Ge1 O4 Zr1 (space group No. 119), at 2 GPa
functional: rigid-ion Morse (force field)
remark: doubtful: it relaxed to a cell whose proportions differ from the given one's by over 8%
average volume per atom: 12.2 Å^3/atom
expt.: Ge1 O4 Zr1 (I41/a) at ambient pressure: volume 10.41 Å³/atom (diffraction)